DFT results

PBEsol gives monoclinic BaTe4O9 [C2/c] a lattice constant a of 19.635 Å, a lattice constant b of 4.469 Å, a lattice constant c of 22.982 Å and a cell angle β of 111.93 degrees.
PBEsol predicts that orthorhombic CsLu7S11 [Cmce] has a lattice constant a of 15.053 Å, a lattice constant b of 13.209 Å and a lattice constant c of 18.581 Å. In experiments on it, a = 15.228, b = 13.357, c = 18.777 Å (293 K, diffraction, on the paper's own axes).
PBE0 predicts that monoclinic Tl2Te [C2/c] has a lattice constant a of 16.079 Å, a lattice constant b of 9.119 Å, a lattice constant c of 32.056 Å and a cell angle β of 99.03 degrees.
r2SCAN+rVV10 predicts that BaMn2As2 [I4/mmm] has a lattice constant a of 4.138 Å and a lattice constant c of 13.383 Å. Experiment gives it a = 4.169, c = 13.473 Å (tetragonal ThCr2Si2-type, single crystal, 293 K, single-crystal x-ray diffraction).